crystal, space group, case, method, remark, result, lab value
tetragonal NbTiO₄, No. 119, -, GGA-PBEsol, -, volume 12 Å³ per atom, -
In2Ga2As3P, Fmm2, -, PET-OMAD-S (machine-learned potential), -, volume 25 Å³ per atom, -
(112̄0) rhombohedral Ba₂PCl surface, No. 166, d_slab = 4.6 Å, HSE06@PBE, -, computed band gap 1.9 eV, -
monoclinic ordered Ge₀.₂₅Si₀.₇₅O₂, No. 10, -, GGA-PBEsol, -, lattice constant a 4.247 Å; lattice constant b 2.734 Å; lattice constant c 8.519 Å, -
Al2CS, R3m, "(11-20) surface, 6.8 Å film", DFT-LDA, -, surface energy 1.3 J/m², -
alpha-calcium fluoride, -, "Se(F) center, substituted fraction x = 1/16", HSE06 hybrid DFT, -, computed widest gap near the Fermi level 4.859 eV; computed gap between filled and empty levels 1.150 eV; net spin moment of the cell 1 μB; largest spin moment on one atom 0.523 μB, undoped CaF2 (Fm-3m): band gap = 12.0 eV
Na3AgC2O6, P-6m2, -, MACE-MPA-0+D3(BJ) (machine-learned potential), -, energy of formation -1.7 eV per atom, -
monoclinic ordered InP₀.₇₅As₀.₂₅, No. 8, -, r2SCAN meta-GGA, -, mean electron mass 0.06 electron masses, -
trigonal FeCuOSe, No. 156, -, GGA-PBE, not the ground state, lowest optical phonon at the zone centre (negative if imaginary) 64.88 cm⁻¹, -
trigonal ordered MgS₀.₂₅Te₀.₇₅, No. 156, "Sb(Te) center (site 3 of 3), substituted fraction x = 1/12", GGA-PBEsol, "doubtful: the moment doesn't fit the electron count, so bands are partly filled on this k-mesh", net spin moment of the cell 0.781 μB; largest spin moment on one atom 0.193 μB, -
(112̄0) trigonal AlIn₂Sb₂As surface, No. 156, d_slab = 8.9 Å, HSEsol, -, ionization potential 5.3 eV, -
SnSiGe2, P3m1, "neutral Si interstitial, 36-atom cell", GGA-PBEsol, -, density of states within about 0.4 eV of the Fermi level 0.208 states/eV per atom, -
BN, -, "C substituting for N in a sheet, 11.1% C", GGA-PBE, -, net spin moment of the cell 1 μB; largest spin moment on one atom 0.287 μB, -
(110) zincblende indium(III) nitride surface, -, d_slab = 3.5 Å, GGA-PBEsol, -, electron affinity 4.3 eV, InN (P63mc): electron affinity = 5.7 eV
(010) orthorhombic SnSi₂ surface, No. 44, 12.3 Å film with H-terminated surfaces, HSE06@PBE, -, electron affinity 3.6 eV, -
monoclinic ordered Ge₀.₃₇₅Si₀.₆₂₅, No. 6, "C(Ge) center (site 2 of 3), substituted fraction x = 1/12", r2SCAN meta-GGA, -, lattice constant a 6.658 Å; lattice constant b 3.855 Å; lattice constant c 6.655 Å; mean distance from the doped site to its 4 nearest neighbours 2.033 Å; change in volume per atom -4.070 %, -